Simulation summary

(001)-oriented Pb₁₅Zr₁₆TeO₄₈ surface (space group Cm); r²SCAN; γ_surf 0.7 J/m^2
(001)-oriented HgZnSn₂P₄ surface (space group I4̄); r²SCAN; γ_surf 0.7 J/m^2
Ti3Ru4Sb2 (space group R3m); r²SCAN; V/N 16 Å³/atom
(111)-oriented Sc₂NiGa surface (space group Fm3̄m); r²SCAN; work function Φ 3.1 eV
α-Ta5Si3 (space group I4/mcm); r²SCAN; ρ 13.01 g/cm^3; energy above the convex hull of competing phases 53 meV per atom; cohesive energy (E_coh) 7.34 eV/atom; total density of states (TDOS) at EF 0.42 per eV per atom; vs lab value: density 13.06 g/cm³ (X-ray)
Pt₄Ag₃Au₅ (space group P6̄2m); r²SCAN; G 41 GPa; E 113 GPa
VW₁₂Pb (space group I4/mmm); r²SCAN; Wulff-averaged surface energy 0.73 J/m^2; area fraction of the dominant facet family in the Wulff shape 84 %; flatness of the minimum-surface-energy crystal shape 9.83; elongation of the equilibrium crystal shape 1; particle sphericity from the Wulff construction 0.44
(101̄7)-oriented TlDyTe₂ surface (space group R3̄m); r2SCAN+rVV10; γ_surf 0.4 J/m^2
KDySiO₄ (space group Pnma); a fit to the RPA's screening (on r2SCAN's bands); screening parameter μ 1.39 Å⁻¹
Hf₃₂CuC₂₈S₈ (space group R3m); GGA-PBEsol; formation energy from the elements -1.1 eV/atom
NiAu₆Zn (space group Fm3̄m); r²SCAN; net spin moment 0.0 μ_B/atom
(211)-oriented L12 NbRu₃ surface (space group Pm3̄m); r²SCAN; work function Φ 4.3 eV
SbAs₃Te₆ (space group P2₁/m); r2SCAN+rVV10; G 9 GPa; E 23 GPa
CaAc₂ZrTe₆ (space group P2₁/c); r2SCAN+rVV10; G 20 GPa; E 53 GPa
chalcopyrite ZnSnP₂; DD-RSH-CAM with spin-orbit coupling; computed minimum direct energy gap less the fundamental gap with the dielectric-dependent range-separated hybrid DD-RSH-CAM 0.00 eV
(011̄1)-oriented Mg(OH)Br surface (space group P3m1); r²SCAN (remark: may be polar); γ_surf 0.2 J/m^2
NaSr15Ir8Ta8O48 (space group I-4), neutral O vacancy; r²SCAN; vacancy-induced Δμ_tot 0.88 μB
(001)-oriented Pd₂Hg₂Al surface (space group I4/mmm); r²SCAN; γ_surf 0.6 J/m^2
BaNb₂O₆ (space group Pmma); HSE06; computed lowest direct bandgap 3.95 eV; ρ 5.53 g/cm^3; energy above the convex hull of competing phases 35 meV per atom; vs lab value: BaNb2O6 (phase not stated): density 5.44 g/cm³; BaNb2O6 (C2221): band gap 3.84 eV (powder, diffuse reflectance)
Li3Sb(OH)6Cl2 (space group R-3m); the RPA on parting layers (on PBEsol's orbitals, with r2SCAN+rVV10's spacing and relaxation); exfoliation energy per unit area at the RPA level 38.6 meV/Å^2
(001)-oriented Y₂NiAg₂ surface (space group I4/mmm), sites: 2; the study of adsorption in the RPA (on RPBE's orbitals and structures); random-phase approximation (RPA) energy of atop-bound H minus that at its lowest-energy alternative site 0.35 eV
InBO₃ (space group P6₃/m); r²SCAN; net spin moment 0.0 μ_B/atom
Sc₅O₂ (space group C2/c); r²SCAN; computed Eg 0.0 eV
calcite-type GaBO₃; DD-r2SCANH with spin-orbit coupling; computed Eg 7.9 eV